{"compound": "Hf₃Ru₄Al", "space_group": "Pmmm", "method": "r2SCAN+SOC", "volume [Å³/atom]": 16.0}
{"compound": "U₂Ni₂Sn", "space_group": "P4/mbm", "system": "(100) surface plane, 10.0 Å film", "method": "DFT-PBEsol", "work function [eV]": 3.52}
{"compound": "AuZnGe", "space_group": "F4̄3m", "system": "Hg_Au center, 1 in 8", "method": "PET-OMat-S (machine-learned potential)", "substitution energy [eV]": 1.12}
{"compound": "SrCaAu2Zn2", "space_group": "P-3m1", "system": "(11-20) surface, 6.8 Å film", "method": "DFT-r2SCAN", "surface energy [J/m2]": 0.92}
{"compound": "VNi₂Al₃", "space_group": "P4/mmm", "system": "(110) surface plane, 3.9 Å film", "method": "DFT-r2SCAN", "work function [eV]": 4.48}
{"compound": "Ni₂Ge", "space_group": "P6₃/mmc", "method": "SCAN", "density of states within about 0.4 eV of the Fermi level [states/eV per atom]": 0.551}
{"compound": "Cd₃Hg₃S₂Te₄", "space_group": "Pm", "method": "r2SCAN+D3(BJ)-ATM+SOC", "computed gap between filled and empty levels [eV]": 0.000}
{"compound": "Pd₄AuSn", "space_group": "C2/m", "system": "(100) surface plane, 16.7 Å film", "method": "rev-vdW-DF2", "work function [eV]": 4.84}
{"compound": "Ga₃S₄", "space_group": "I4₁/amd", "system": "V_Ga⁰ center (4-fold site), 28-atom cell", "method": "DFT-PBEsol", "density of states within about 0.4 eV of the Fermi level [states/eV per atom]": 0.131}
{"compound": "CuZn2P2O8", "space_group": "P-1", "system": "(001) surface, 6.1 Å film", "method": "DFT-HSE06", "surface energy [J/m2]": 0.26}
{"compound": "VPd₃", "space_group": "P6₃/mmc", "system": "(0001) surface plane, 6.6 Å film", "method": "DFT-HSE06", "computed band gap [eV]": 0.00}
{"compound": "CrB-type VB", "space_group": "Cmcm", "system": "(100) surface, 9.0 Å film", "method": "SCAN+rVV10", "density of states within about 0.2 eV of the Fermi level [states/eV per atom]": 0.607}
{"compound": "Fe₂Ga₂S₅", "space_group": "P3̄m1", "system": "two-dimensional crystal, 1 layer", "method": "rVV10", "remark": "not the ground state", "net magnetic moment [μB/atom]": 0.80}
{"compound": "BaSnS₃", "space_group": "Pnma", "system": "(010) surface plane, 3.9 Å film", "method": "r2SCAN+D3(BJ)", "ionization energy [eV]": 6.60}
{"compound": "Y₂CoIn", "space_group": "Cmcm", "method": "PET-OMat-S (machine-learned potential)", "volume [Å³/atom]": 24.0}
{"compound": "Sc2Ru6B", "space_group": "Fm-3m", "method": "DFT-PBEsol", "density of states within about 0.4 eV of the Fermi level [states/eV per atom]": 1.275}
{"compound": "AuGaS₂", "space_group": "R3̄m", "method": "DFT-PBEsol", "hole mass (harmonic mean over directions) [m_e]": 0.533, "shear modulus (Hill average) [GPa]": 23.33, "Young's modulus (Hill average) [GPa]": 63.81, "elastic constant C11 [GPa]": 99.88, "elastic constant C12 [GPa]": 39.79}
{"compound": "SrPt2Ge", "space_group": "P63/mmc", "system": "(11-20) surface, 10.8 Å film", "method": "DFT-HSE06", "computed band gap [eV]": 0.00}
{"compound": "Zr₂Co₂Sn", "system": "slab cut parallel to the (100) plane, about 11 Å thick (on the ordered crystal's own axes), with Ir for the outermost Co", "method": "DFT-PBEsol", "computed band gap [eV]": 0.00}
{"compound": "wolframite-type MgWO₄", "method": "optB86b-vdW", "computed widest gap near the Fermi level [eV]": 3.374, "computed gap between filled and empty levels [eV]": 3.374, "measured": "band gap = 4.06 eV (wolframite, direct, optical absorption)"}
{"compound": "LiYS2", "space_group": "I41/amd", "system": "neutral Li-on-Y antisite, 32-atom cell, from the pure elements", "method": "PET-OMat-S (machine-learned potential)", "formation energy [eV]": 5.61}
{"compound": "SnSiGeSe₆", "space_group": "C2", "method": "DFT-HSE06", "volume [Å³/atom]": 29.0}
{"compound": "CrAu₁₂In₃", "space_group": "P4/mmm", "system": "Oᵢ⁰ center, 32-atom cell", "method": "DFT-r2SCAN", "largest shift of a host atom [Å]": 0.486}
{"compound": "TiCoAl", "space_group": "I4mm", "system": "(100) surface plane, 8.5 Å film", "method": "DFT-PBEsol", "surface energy [J/m2]": 2.49}
{"compound": "Sn₃PO₄F₃", "space_group": "R3", "system": "As_P center, 1 in 4", "method": "DFT-r2SCAN", "computed widest gap near the Fermi level [eV]": 4.107, "computed gap between filled and empty levels [eV]": 4.107, "measured": "Sn3PO4F3 (R3): optical gap = 4.31 eV (at room temperature, by diffuse reflectance, on a powder)"}
{"compound": "HfPdIn", "space_group": "P31m", "system": "Sn_In center, 1 in 9", "method": "OFR2", "remark": "doubtful: it includes the strain energy of another functional's geometry", "substitution energy [eV]": -0.10}
{"compound": "ZrSeTe", "system": "two-dimensional crystal", "method": "DFT-PBEsol", "remark": "doubtful: the k-points may have missed a band edge, or a crossing of bands", "work function [eV]": 5.00}
{"compound": "LiLaGe₂", "space_group": "Pnma", "system": "(001) surface plane, 16.2 Å film", "method": "DFT-r2SCAN", "work function [eV]": 3.42}
{"compound": "Rb₂NaLiTe₂", "space_group": "P4̄m2", "system": "Sb_Te center, 1 in 8", "method": "GW (G0W0 from r2SCAN)", "computed gap between filled and empty levels [eV]": 1.414}
{"compound": "BaPdAlSi₂", "space_group": "I4̄m2", "method": "TM", "density of states within about 0.4 eV of the Fermi level [states/eV per atom]": 0.287}
{"compound": "Au₄Zn", "space_group": "R3̄m", "method": "r2SCAN+SOC", "remark": "doubtful: it includes the strain energy of another functional's geometry", "formation energy [eV/atom]": -0.07}
{"compound": "theta-Al2O3", "space_group": "C2/m", "system": "(100) surface, 17.2 Å film", "method": "DFT-PBEsol", "ionization energy [eV]": 6.86}